PET-OMAD-S (machine-learned potential) run on In₂AlGaS₆ (R3, rhombohedral) finished: formation energy = -0.68 eV per atom
PBEsol run on CoNi₂Si₆ (P3̄m1, trigonal), (112̄0) surface, 7.6 Å film finished: surface energy = 1.61 J/m^2
SCAN run on TaNb2WRu2 (P4mm), Hf substituting for Ta, 1 in 4 finished: DOS within ~0.4 eV of EF = 0.771 states/eV per atom
r2SCAN run on In₂Al₅AsSb₃P₃ (Cm, monoclinic) finished: V/N = 25.7 Å^3/atom
r2SCAN run on ZnSiCS (R3m), As substituting for C, 1 in 7 (remark: doubtful: it relaxed to a cell whose proportions differ from the given one's by over 8%) finished: substitution energy = -1.25 eV
BLYP run on anti-CdCl2-type Cs₂O (R3̄m, rhombohedral), (112̄0) surface, 6.2 Å film finished: surface energy = 0.23 J/m^2
HSE06@PBE run on thortveitite-type Mg₂As₂O₇, (110) surface, 10.3 Å film (remark: doubtful: differences from other cells or methods may come from unequal k-meshes, smearings or other settings) finished: theoretical band gap Eg = 5.08 eV
PBEsol run on CoPd (C2/m, monoclinic), (001) surface, 17.5 Å film finished: work function Φ = 4.89 eV
PET-OMat-S (machine-learned potential) run on GaAlAsSb (Pm, monoclinic), neutral V_Al (site 2 of 4), 32-atom cell, from the pure elements finished: defect formation energy = 2.13 eV
r2SCAN+D3(BJ) run on Mo4Se7S (R3m) finished: V/N = 20.1 Å^3/atom
r2SCAN run on CoSbS (P2₁3, cubic), Cl_S, 1 in 8 finished: substitution energy = 1.00 eV
r2SCAN run on Ni4AgCuSnSb (I-4m2) (remark: doubtful: it includes the strain energy of another functional's geometry) finished: excess enthalpy over a mechanical mixture of P4/mmm Ni₄AgCuSn₂ and P4/mmm Ni₄AgCuSb₂ = -7.127 meV per atom
PBE run on rocksalt PbSe (Fm3̄m, cubic) finished: V/N = 29.9 Å^3/atom; vs experiment: volume = 28.67 Å³/atom (298 K, diffraction)
revTPSS run on Pt₂Si (I4/mmm, tetragonal), Bi_Si, 1 in 8 (remark: doubtful: it includes the strain energy of another functional's geometry) finished: substitution energy = 3.57 eV
optB86b-vdW run on Rb2TaNbO6 (I4mm) (remark: doubtful) finished: harmonic mean of the directional hole effective masses = 1.623 m_0
PBE run on LaRu₂Al₂B (P4/mmm, tetragonal) finished: DOS within ~0.4 eV of EF = 0.417 states/eV per atom
revPBE run on PdNiGeSi (Pm) finished: DOS within ~0.4 eV of EF = 0.290 states/eV per atom
PET-OMat-S (machine-learned potential) run on LiCu₂F₅ (Cmcm, orthorhombic), (001) surface, 4.9 Å film finished: surface energy = 0.44 J/m^2
TPSS run on half-Heusler ScNiSb (F-43m) finished: theoretical maximum bandgap in the neighbourhood of the Fermi energy = 0.201 eV, theoretical energy separation between the highest filled and lowest empty states = 0.201 eV; vs experiment: band gap = 0.38 eV (Arrhenius fit of resistivity)
PBEsol run on Ge₃Si₃N₈ (R3̄m, rhombohedral) finished: formation energy = -0.69 eV per atom
r2SCAN run on GaAl₂, slab cut parallel to the (001) plane, about 9 Å thick ({111} on the underlying cubic axes) finished: DOS within ~0.2 eV of EF = 0.418 states/eV per atom
LDA run on BaEuTi2O6 (I-42m) finished: highest Gamma-point phonon wavenumber of the calculated cell = 781.7 1/cm, largest single-site spin moment (m_max) = 6.494 μB
PBE+D3(BJ) run on 2H-VS₂ (P6₃/mmc, hexagonal) finished: a = 3.143 Å, c-axis length = 11.56 Å, mass per unit volume = 3.864 g/cm^3, average nearest-neighbour interatomic distance = 2.345 Å, average layer spacing d_avg = 5.779 Å
r2SCAN+D3(BJ)-ATM run on MoReS₄ (Pm, monoclinic), 2D sheet, 3 layers finished: work function Φ = 4.55 eV
HSE06@PBE run on B₂NP (R3m, rhombohedral), (112̄0) surface, 8.7 Å film finished: theoretical direct gap Eg,dir = 1.864 eV
PW91 run on PtCoO₂ delafossite finished: DOS within ~0.2 eV of EF = 0.172 states/eV per atom, average Fermi velocity = 6.149 10⁵ m/s
r2SCAN run on AgPbSn (Fmmm, orthorhombic), (110) surface, 9.9 Å film (remark: doubtful: it includes the strain energy of another functional's geometry) finished: surface energy = 0.49 J/m^2
PET-OMAD-S (machine-learned potential) run on Al₃Ga₃Sb₂As₄ (P3m1, trigonal) finished: G_VRH = 33.25 GPa, E_Hill = 83.89 GPa, single-crystal elastic constant C11 = 107.2 GPa, single-crystal elastic constant C12 = 35.95 GPa, single-crystal elastic constant C13 = 30.70 GPa, single-crystal elastic constant C33 = 118.9 GPa
PBE run on TiSi (Cmmm, orthorhombic), (010) surface, 16.7 Å film finished: theoretical band gap Eg = 0.00 eV; vs experiment: bulk TiSi (Pnma): band gap = 0 eV (metallic, no gap)
PET-OMAD-S+D3(BJ) (machine-learned potential) run on rocksalt BaTe finished: V/N = 40.0 Å^3/atom; vs experiment: volume = 42.62 Å³/atom (diffraction)
PBEsol run on Cu₂Al₃ (C2/m, monoclinic), (010) surface, 8.7 Å film finished: average nearest-neighbour interatomic distance = 2.509 Å, z_max − z_min of the slab's atomic positions = 7.883 Å, shortest interatomic distance = 2.489 Å
rev-vdW-DF2 run on orthorhombic PdS₂, neutral V_S, 24-atom cell finished: DOS within ~0.4 eV of EF = 0.268 states/eV per atom